{"formula": "monoclinic indium germanate", "experimental value": "volume = 12.54 Å³/atom (diffraction)", "xc": "GGA-PBEsol", "average volume per atom [Å^3/atom]": 13}
{"formula": "Ba3Mn2O8", "sg": "R-3m", "experimental value": "volume = 15.53 Å³/atom (295 K, diffraction)", "xc": "GGA-PBEsol", "average volume per atom [Å^3/atom]": 15}
{"formula": "ScCu₃In₂O₆", "sg": "C2/m, no. 12", "xc": "GGA-PBEsol", "average volume per atom [Å^3/atom]": 13}
{"formula": "PbGeI₆", "sg": "P312, no. 149", "xc": "PBE+D3(BJ)", "average volume per atom [Å^3/atom]": 38}
{"formula": "ordered In₀.₂₅Ga₀.₃₇₅Al₀.₃₇₅N", "sg": "Pm, no. 6", "xc": "GGA-PBE", "average volume per atom [Å^3/atom]": 12}
{"formula": "titanium dioxide", "sg": "P3₁21, no. 152", "experimental value": "TiO2 (P42/mnm): volume = 10.41 Å³/atom (diffraction)", "xc": "r2SCAN meta-GGA", "average volume per atom [Å^3/atom]": 20}
{"formula": "Ag₂CuSn", "sg": "P3m1, no. 156", "case": "at 5 GPa", "xc": "GGA-PBE", "average volume per atom [Å^3/atom]": 18}
{"formula": "ordered Hf₀.₅Zr₀.₅Sn₀.₅Ge₀.₅O₄", "sg": "I4̄, no. 82", "xc": "MACE-MPA-0 (machine-learned potential)", "average volume per atom [Å^3/atom]": 11}
{"formula": "In2NP", "sg": "P-4m2", "xc": "r2SCAN meta-GGA", "average volume per atom [Å^3/atom]": 20}
{"formula": "Ti₅Nb₅Ge₆", "sg": "Amm2, no. 38", "case": "+3.6% uniaxial strain along [100]", "xc": "GGA-PBEsol", "average volume per atom [Å^3/atom]": 17}
{"formula": "ilmenite-type lithium niobate", "sg": "R3̄, no. 148", "experimental value": "volume = 11.26 Å³/atom (diffraction)", "xc": "GGA-PBEsol", "average volume per atom [Å^3/atom]": 11}
{"formula": "RuCoNi₂Si₈", "sg": "R3̄m, no. 166", "case": "+1.2% biaxial strain in the (11-20) plane", "xc": "GGA-PBE", "average volume per atom [Å^3/atom]": 14}
{"formula": "Ag₅NiSn₂", "sg": "Pmm2, no. 25", "case": "at 12 GPa", "xc": "PET-MAD-S 1.6 (machine-learned potential)", "average volume per atom [Å^3/atom]": 16}
{"formula": "AuTeI", "sg": "P2₁/c, no. 14", "case": "+3% biaxial strain in the (010) plane", "experimental value": "unstrained AuTeI (P21/c): volume = 32.36 Å³/atom (diffraction)", "xc": "PBE+D3(BJ)", "average volume per atom [Å^3/atom]": 33}
{"formula": "Zr₂N₂O", "sg": "I4/mmm, no. 139", "xc": "GGA-PBEsol", "average volume per atom [Å^3/atom]": 18}
{"formula": "NbW₂Mo₃", "sg": "C2/m, no. 12", "case": "+0.8% biaxial strain in the (001) plane", "xc": "PET-MAD-S 1.6 (machine-learned potential)", "average volume per atom [Å^3/atom]": 16}
{"formula": "CsCl-type TiZn", "xc": "GGA-PBE", "average volume per atom [Å^3/atom]": 16}
{"formula": "CuSn₄", "sg": "Ccce, no. 68", "case": "-2% biaxial strain in the (001) plane", "xc": "GGA-PBE", "average volume per atom [Å^3/atom]": 24}
{"formula": "ordered SnS₁.₂₅Se₀.₇₅", "sg": "P3m1, no. 156", "case": "+3% biaxial strain in the (0001) plane", "xc": "DFT-LDA", "average volume per atom [Å^3/atom]": 23}
{"formula": "HfS2", "sg": "Pa-3", "xc": "PET-MAD-S 1.6 (machine-learned potential)", "average volume per atom [Å^3/atom]": 21}
{"formula": "TiTaW2", "sg": "P-3m1", "case": "+1% uniaxial strain along [11-20]", "xc": "LAK", "average volume per atom [Å^3/atom]": 17}
{"formula": "Ge₃STe₂", "sg": "P3̄m1, no. 164", "xc": "PET-OMAD-S (machine-learned potential)", "average volume per atom [Å^3/atom]": 23}
{"formula": "FeInGaO₄", "sg": "R3m, no. 160", "xc": "GGA-PBE", "remark": "not the ground state", "average volume per atom [Å^3/atom]": 12}
{"formula": "iridium oxide", "sg": "P4₂/mnm, no. 136", "case": "-1% uniaxial strain along [001]", "experimental value": "unstrained IrO2 (P42/mnm): volume = 10.68 Å³/atom (diffraction)", "xc": "SCAN", "average volume per atom [Å^3/atom]": 11}
{"formula": "HfNbC₂", "sg": "P4/mmm, no. 123", "case": "-0.8% biaxial strain in the (100) plane", "xc": "r2SCAN meta-GGA", "average volume per atom [Å^3/atom]": 12}
{"formula": "PbSb₄Te₇", "sg": "P3̄m1, no. 164", "xc": "PBE+D3(BJ)", "average volume per atom [Å^3/atom]": 32}
{"formula": "MgIn₂HfO₆", "sg": "P6̄m2, no. 187", "xc": "SevenNet-l3i5 (machine-learned potential)", "average volume per atom [Å^3/atom]": 13}
{"formula": "Pb₂HgSn₂Te₅", "sg": "P4mm, no. 99", "case": "+1% biaxial strain in the (001) plane", "xc": "GGA-PBEsol", "average volume per atom [Å^3/atom]": 31}
{"formula": "Mo₂Co", "sg": "Fm3̄m, no. 225", "case": "at 3 GPa", "xc": "DFT-LDA", "average volume per atom [Å^3/atom]": 15}
{"formula": "Ga₂AlSb₃", "sg": "P3m1, no. 156", "xc": "DFT-LDA", "average volume per atom [Å^3/atom]": 28}
{"formula": "Be3ZnS3Se", "sg": "R3m", "xc": "r2SCAN meta-GGA", "average volume per atom [Å^3/atom]": 16}
{"formula": "KCo₂In₉", "sg": "P6/mmm, no. 191", "case": "at 1 GPa", "experimental value": "KCo2In9 (P6/mmm) at ambient pressure: volume = 23.63 Å³/atom (293 K, diffraction)", "xc": "r2SCAN meta-GGA", "average volume per atom [Å^3/atom]": 23}